Formula & Space group & System & expt. & Functional & Remark & Theoretical band gap [eV] \\
\hline
Al2AsSb & P-4m2, #115 & in the Ga2AsSb lattice & - & r²SCAN & - & 1.08 \\
PbZnTe2 & P-4m2, #115 & - & - & GW (G0W0@PBE) & - & 0.69 \\
In2GaP3 & P3m1 & +1.5% biaxial strain in the (0001) plane & - & GLLB-SC & - & 1.20 \\
TaMo3S8 & P-6m2, #187 & - & - & GFN1-xTB (tight binding) & doubtful: it relaxed to a cell whose proportions differ from the given one's by over 8% & 0.00 \\
Y3Al2InN6 & P31m & - & - & r2SCANh & - & 2.26 \\
β-SnSe & - & uniaxial strain ∥ [100]: -3% & unstrained SnSe (orthorhombic (GeS-type, Pnma)): band gap 0.99 eV (single crystal, 20 K, x-polarised optical absorption) & PBEsol & doubtful & 0.00 \\
antiperovskite ZnCo3C & - & moments aligned ferromagnetically & - & rSCAN & - & 0.00 \\
Hf2ZrMoN4 & P3m1, #156 & biaxially strained by -1% in the (0001) plane & - & r2SCAN+rVV10 & - & 0.00 \\
GeSiN2O & Cm, #8 & - & - & PBE & - & 3.47 \\
Ga6SbPSe4 & C2/m & - & - & PBE+D3(BJ) & - & 0.00 \\
NbCoCu & Imma, #74 & biaxially strained by +0.8% in the (001) plane & - & PBEsol & - & 0.00 \\
Pd2AuAg & C2/m & - & - & PBE & - & 0.00 \\
PbTiO3 & Amm2, #38 & - & - & PBE0 & - & 3.85 \\
GeSiO4 & P1 & P1 order with 25% unlike pairs & - & PBE & - & 3.85 \\
RuCo2Si6 & Immm & at 5 GPa & - & PBEsol & - & 0.00 \\
Ce2RuAlO6 & I4/m & - & - & PBE & - & 0.00 \\
rocksalt BaSe & Fm-3m, #225 & biaxially strained by +2.4% in the (001) plane & unstrained BaSe (Fm-3m): band gap 3.58 eV & PW91 & - & 2.03 \\
GeBiSbTe4 & P2, #3 & biaxially strained by +2.4% in the (001) plane & unstrained GeBiSbTe4 (trigonal, R-3m): band gap 0.2 eV & HSE06 & - & 0.34 \\
V2O5 & I4/mmm, #139 & in the Ta2O5 lattice & unstrained V2O5 (Pmmn): band gap 2.4 eV & PBE & - & 0.00 \\
Lu4PN3 & Pm-3m & - & - & PBE0 & - & 0.60 \\
SiGe2N4 & P2_1/m, #11 & - & - & WC & - & 2.90 \\
PtNi3Al4 & R3, #146 & uniaxial strain ∥ [0001]: -1% & - & AM05 & - & 0.00 \\
HfSnPtSe6 & P3m1, #156 & - & - & HSEsol & doubtful: the step to a band edge, which was taken from another method's bands, may not hold here & 0.23 \\
Zr4CP4 & I4/mmm & +1.5% biaxial strain in the (001) plane, other dimensions held & - & PBEsol & - & 0.00 \\